Computed values

Compound & Symmetry & System & Method & Remark & Result & measured \\
\hline
Mo2SSeTe2 & P3m1 & - & GW (G0W0@PBE) & - & calculated E$_g$ (direct) 1.332 eV & - \\
MgCuO2 & Pmn21, no. 31 & - & DFT (r2SCAN) & - & DOS within ~0.2 eV of E$_F$ 0.428 states/eV per atom; spin polarization P close to the Fermi level -95.91 %; highest spin moment of any atom 0.632 Bohr magnetons & - \\
Y$_5$AsSe$_3$Te$_3$ & P3m1 & - & PBE+D3(BJ) & - & cell volume per atom 28.1 Å³/atom & - \\
La$_2$Y$_2$Lu$_2$O$_9$ & P3m1 & +2.4% uniaxial strain along [0001], other dimensions held & DFT (r2SCAN) & doubtful & direction-averaged hole mass m$_h$ (harmonic mean) 7.195 m_0 & - \\
Fe$_7$Pd & Im$\bar{3}$m & - & EAM (force field) & - & cell volume per atom 12.0 Å³/atom & - \\
CdI2-type hafnium disulphide & - & +2.25% shear strain between [1-100] and [0001] & DFT (LDA) & - & direction-averaged hole mass m$_h$ (harmonic mean) 0.625 m_0; strain energy per atom 0.570 meV atom⁻¹; shear stress τ 0.359 GPa & - \\
Co6ZrSiGe5 & P6mm & at 2.5 GPa & DFT (PBE) & - & DOS within ~0.4 eV of E$_F$ 0.719 states/eV per atom & - \\
ordered Ta$_{0.5}$Nb$_{0.5}$C & P4/mmm & - & SCAN & - & DOS within ~0.2 eV of E$_F$ 0.317 states/eV per atom; ⟨v$_F$⟩ 9.032 10⁵ m/s & - \\
ferroelectric LN & - & - & DFT (PBE) & - & E$_{form}$ -2.59 eV/atom & formation enthalpy -1365.2 kJ/mol (hexagonal, 298 K) \\
InAuSb$_2$ & P$\bar{4}$m2 & - & PET-MAD-S 1.6 (machine-learned potential) & doubtful: it relaxed to a cell whose proportions differ from the given one's by over 8% & E$_{form}$ 0.03 eV/atom & - \\
ordered Sn$_{0.25}$Ge$_{0.125}$Si$_{0.625}$ & Cm & - & DFT (PBE) & - & E$_{form}$ 0.18 eV/atom & - \\
InBAs$_2$ & P$\bar{4}$m2 & +1.5% biaxial strain in the (001) plane & DFT (LDA) & without LO-TO splitting & highest Γ-point phonon frequency 574 1/cm & - \\
K$_3$Ag$_3$Bi$_2$ & P$\bar{6}$m2 & - & DFT (r2SCAN) & - & unit-cell parameter a 5.446 angstrom; lattice constant c 9.866 angstrom; density 5.628 g/cm3; average nearest-neighbor distance 3.080 angstrom & - \\
ordered In$_{0.5}$Al$_{0.5}$P$_{0.5}$Sb$_{0.5}$ & R3m & on the lattice of InGaPSb & DFT (PBE) & - & average nearest-neighbor distance 2.509 angstrom; mean Al-site bond distance (CN = 4) 2.589 angstrom & - \\
CdNiO2 & P3m1 & on the lattice of CdZnO2 & DFT (r2SCAN) & - & total magnetic moment per atom 0.51 μ_B/atom & - \\
LaYAl$_2$O$_6$ & Imm2 & - & PBE0@PBE & - & calculated E$_g$ (direct) 6.806 eV & - \\
ordered In$_{0.5}$Ga$_{1.5}$O$_3$ & Cm & -3% biaxial strain in the (010) plane, other dimensions held & DFT (PBE) & - & calculated E$_g$ (direct) 2.039 eV & In0.5Ga1.5O3 (alloy, monoclinic beta-Ga2O3 type (dominant), C2/m): band gap 4.55 eV (film) \\
ordered SnS$_{1.5}$Se$_{0.5}$ & P3m1 & - & GW (G0W0@PBE) & - & calculated energy band gap 1.23 eV & - \\
Hg3Zn3SeTe5 & P3m1 & - & hybrid DFT (HSE06) & - & calculated E$_g$ (direct) 0.524 eV & - \\
Ge3Si3N8 & Cc & - & MACE-MPA-0 (machine-learned potential) & - & modulus of rigidity (Hill average) 103.2 GPa; VRH Young's modulus 260.3 GPa; Poisson's ratio (Voigt–Reuss–Hill average) 0.261; Vickers hardness (empirical model) 15.58 GPa; v$_L$ (polycrystal) 8.703 km s⁻¹; polycrystalline shear wave velocity 4.949 km s⁻¹ & - \\
bcc antimony & - & - & DFT (r2SCAN) & - & K$_0$ 65 GPa & Sb (R-3m): bulk modulus 41.1 GPa (298 K) \\
ordered Mo$_{0.5}$W$_{0.5}$ & Cmmm & on the lattice of TiW & DFT (PBE) & - & DOS within ~0.2 eV of E$_F$ 0.539 states/eV per atom; ⟨v$_F$⟩ 7.400 10⁵ m/s & - \\
AuCu$_5$Sn$_4$Bi$_2$ & Cm & -2.25% biaxial strain in the (001) plane & DFT (r2SCAN) & - & calculated energy band gap 0.00 eV & - \\
CdHfMoO6 & P312 & - & DFT (r2SCAN) & - & density 6.983 g/cm3; average nearest-neighbor distance 1.984 angstrom; unit-cell parameter a 5.287 angstrom; lattice constant c 4.742 angstrom & - \\
ordered Ga$_{0.4}$Al$_{0.6}$P$_{0.8}$As$_{0.2}$ & R3m & - & DFT (PBEsol) & - & static ε$_r$ 11.7 & - \\
Zn$_2$BiBr & P3m1 & - & PBE+D3(BJ) & - & lowest zone-centre optic mode frequency (negative when imaginary) 15.79 1/cm & - \\
Ni$_3$Ga$_2$Sn$_2$ & Cm & +2% uniaxial strain along [100] & DFT (PBE) & - & DOS within ~0.2 eV of E$_F$ 0.478 states/eV per atom; strain energy per atom 1.556 meV atom⁻¹; stress along the uniaxial loading direction (positive for tension) 1.894 GPa & - \\
PbZnSSe & R3m & - & PET-MAD-S 1.6 (machine-learned potential) & without LO-TO splitting & highest Γ-point phonon frequency 298 1/cm & - \\
MnBC & P$\bar{6}$m2 & - & MACE-MPA-0 (machine-learned potential) & - & modulus of rigidity (Hill average) 119.8 GPa; VRH Young's modulus 307.2 GPa; elastic stiffness coefficient c$_{11}$ 547.7 GPa; elastic stiffness coefficient c$_{12}$ 172.6 GPa; elastic stiffness coefficient c$_{13}$ 73.94 GPa; elastic stiffness coefficient c$_{33}$ 419.1 GPa & - \\
WReS$_2$Se$_2$ & P3m1 & - & LDA+SOC & - & DOS within ~0.2 eV of E$_F$ 0.489 states/eV per atom & - \\
cubic CsMnF3 & Pm-3m & - & hybrid DFT (HSE06) & not the ground state & calculated energy band gap 4.67 eV & - \\
Al$_3$As$_2$Sb & I$\bar{4}$m2 & - & DFT (LDA) & - & lowest zone-centre optic mode frequency (negative when imaginary) 71.90 1/cm & - \\